Calculated properties

At the r2SCAN level, the (101) face of tetragonal Ni$_{2}$PrP$_{2}$ in #139 (nonmagnetic calculation) shows a work function φ of 4.7 eV.
At the r2SCAN level, the (001) face of orthorhombic Bi$_{2}$Au$_{2}$Ca$_{3}$ in #71 shows a work function φ of 3.2 eV.
According to r2SCAN, the Dy₄RuTe(1 0 0) surface in Pnma has a work function φ of 2.9 eV.
According to r2SCAN, the (100) face of beta-Pt$_{3}$Nb has a work function φ of 5.2 eV.
Experiment gives V (Im-3m) a work function of 4.3 eV. At the r²SCAN+rVV10 level, the (211) surface of V in Pm-3n shows a work function φ of 4.2 eV.
According to r2SCAN, the (10-10) face of hexagonal WScSi in #189 has a work function φ of 3.5 eV.
According to r2SCAN, the (110) face of orthorhombic RuV$_{2}$Ge in #40 has a work function φ of 4.1 eV.
According to r²SCAN+rVV10, the (041) face of orthorhombic Ag$_{3}$Pd$_{2}$Y$_{3}$ in #63 has a work function φ of 3.4 eV.
According to r2SCAN, the (221) face of cubic InNb$_{3}$ in #223 has a work function φ of 3.9 eV.
According to r2SCAN, the (210) face of cubic AgAc in #221 has a work function φ of 3.0 eV.
According to r2SCAN, the (023) face of triclinic Pd$_{13}$Si$_{2}$ in #2 has a work function φ of 5.0 eV.
At the PBEsol level, the (111) face of cubic ZrLa$_{3}$O in #221 shows a work function φ of 3.4 eV.
According to r2SCAN, the (401) face of monoclinic Cu$_{7}$Ge in #11 has a work function φ of 4.8 eV.
At the r2SCAN level, the (310) face of tetragonal Ti$_{3}$B$_{2}$ in #127 shows a work function φ of 3.9 eV.
According to r2SCAN, the (021) face of orthorhombic In$_{3}$Ag$_{2}$Sr$_{3}$ in #63 has a work function φ of 2.3 eV.
At the r2SCAN level, the (130) face of orthorhombic GaAu$_{2}$ in #36 shows a work function φ of 4.6 eV.
According to PBEsol, the (100) face of cubic Ga$_{3}$OsBa in #221 has a work function φ of 2.9 eV.
At the r²SCAN+rVV10 level, the (312) face of monoclinic Pt$_{5}$B$_{2}$ in #15 shows a work function φ of 5.6 eV.
According to r2SCAN, the (10-17) surface of Hf4Ru5In in R-3m has a work function φ of 4.1 eV.
According to r2SCAN, the (210) face of triclinic W$_{2}$Nb$_{3}$Ta$_{8}$ in #2 has a work function φ of 4.8 eV.
At the r2SCAN level, the (110) face of tetragonal PbCa$_{2}$N$_{2}$ in #135 shows a work function φ of 3.3 eV.
According to r2SCAN, the (100) face of orthorhombic Ga$_{2}$In$_{3}$CuRh$_{6}$ in #65 has a work function φ of 4.6 eV.
At the r2SCAN level, the (221) face of cubic Ti$_{3}$Mg in #221 shows a work function φ of 3.6 eV.
At the r2SCAN level, the (110) surface of TmPd2Si in Pnma shows a work function φ of 4.2 eV.
According to r2SCAN, the (21-30) face of hexagonal ZnBe$_{3}$Ti$_{2}$ in #194 has a work function φ of 4.2 eV.
Experimentally, Ta (Im-3m) has a work function of 4.13 eV (mean of literature values). At the r2SCAN level, the (11-20) face of hexagonal Ta in #194 shows a work function φ of 3.6 eV.
According to r2SCAN, the (105) face of orthorhombic TcNb$_{2}$Zr in #71 has a work function φ of 3.6 eV.
According to r2SCAN, the (0001) surface of Zr5Ir3 in P6122 has a work function φ of 3.4 eV.
According to r²SCAN+rVV10, the (110) face of monoclinic Ge$_{3}$Se$_{4}$ in #12 has a work function φ of 5.2 eV.
According to r2SCAN, the (0001) face of rhombohedral ThB$_{2}$C in #166 has a work function φ of 2.9 eV.
According to r2SCAN, the (103) face of tetragonal Al$_{2}$Ir$_{3}$Ta in #123 has a work function φ of 5.1 eV.
According to r2SCAN, the (10-1) face of triclinic IrFeSr$_{2}$O$_{6}$ in #2 has a work function φ of 4.9 eV.